Calculated properties

crystal & symmetry & case & experiment & functional & result \\
\hline
Y2NCl3 & Ibam & - & - & r2SCAN+rVV10 & formation energy -2.52 eV per atom \\
orthorhombic Na$_3$CoO$_4$ & Pmn2$_1$ & - & - & DFT-r2SCAN & volume 14.5 Å³ per atom \\
hexagonal Li$_2$CuN & P6/mmm & - & - & DFT-r2SCAN & net magnetic moment 0.00 μB per atom \\
CsBaInThTe5 & Cmc21 & - & - & r2SCAN+rVV10 & volume 39.8 Å³ per atom \\
monoclinic Si$_2$As$_2$Te & Cc & - & - & DFT-r2SCAN & volume 25.1 Å³ per atom \\
rhombohedral NaBa$_3$BiO$_6$ & R$\bar{3}$c & - & - & r2SCANh & theoretical band gap 3.44 eV \\
orthorhombic Na$_2$O$_2$ & Pnma & - & Na2O2 (P-62m): formation enthalpy = -510.9 kJ/mol (298 K) & DFT-r2SCAN & formation energy -1.20 eV per atom \\
CoSiO3 & R-3 & - & CoSiO3 (orthopyroxene, Pbca): density = 4.222 g/cm³ & r2SCAN+U & density 4.99 g/cm³; energy above competing phases 90 meV/atom \\
orthorhombic NH$_6$B & - & - & density = 0.7799 g/cm³ (orthorhombic (low-temperature), 200 K, from measured cell) & DFT-PBE & density 0.70 g/cm³; energy above competing phases 32 meV/atom; cohesive energy 3.42 eV/atom \\
cubic Cs$_2$TlFeF$_6$ & Fm$\bar{3}$m & - & - & DFT-r2SCAN & net magnetic moment 0.00 μB per atom \\
double perovskite La$_2$ZnTiO$_6$ & - & - & volume = 12.33 Å³/atom (diffraction) & r2SCANh & volume 12.3 Å³ per atom \\
orthorhombic RaBaPb$_2$O$_6$ & Imm2 & - & - & DFT-r2SCAN & formation energy -1.88 eV per atom \\
cubic Ca$_2$Si & Fm$\bar{3}$m & - & - & derived from diffusion Monte Carlo on cohesion (with LDA's fixed nodes, against r2SCAN+rVV10) & lowering of the cohesive energy by diffusion Monte Carlo 0.37 eV per atom \\
Os3P & P63/mmc & - & - & DFT-PBE & net magnetic moment 0.00 μB per atom \\
tetragonal Mn$_2$Ni$_4$GaGe & P4/mmm & - & - & DFT-r2SCAN & largest atomic moment 3.67 μB; magnetisation 1.12 T; size of the spin polarisation at Fermi level 24 %; lead of parallel spins over the best other order 96 meV per magnetic atom \\
tetragonal SrPt$_2$Zn$_2$ & I4/mmm & non-spin-polarized & - & DFT-r2SCAN & shear modulus 28 GPa; Young's modulus 76 GPa \\
hexagonal YFe$_6$Sn$_4$Ge$_2$ & P6/mmm & - & - & DFT-r2SCAN & formation energy -0.15 eV per atom \\
monoclinic Ca$_2$MnSbO$_6$ & P2$_1$/m & - & - & r2SCAN+U & net magnetic moment 0.00 μB per atom \\
NaBC5 & Pm & no spin & - & DFT-r2SCAN & density 2.04 g/cm³; cohesive energy 6.58 eV/atom \\
monoclinic SrCo(TeO$_3$)$_2$ & P2$_1$ & - & - & r2SCAN+U & net magnetic moment 0.00 μB per atom \\
monoclinic Bi$_2$NiTiO$_6$ & Pc & - & - & DFT-r2SCAN & formation energy -1.88 eV per atom \\
rhombohedral NiGeTeO$_6$ & R3 & - & - & DFT-HSE06 & theoretical least direct gap 2.37 eV \\
NaCl-type SrTe & - & - & - & a fit to the RPA's screening (on r2SCAN's bands) & inverse range of the screening 1.16 Å⁻¹ \\
orthorhombic LaBiNi$_2$O$_6$ & Pmc2$_1$ & - & - & r2SCAN+U & largest atomic moment 1.43 μB; magnetisation 0.20 T; size of the spin polarisation at Fermi level 100 %; lead of parallel spins over the best other order 36 meV per magnetic atom \\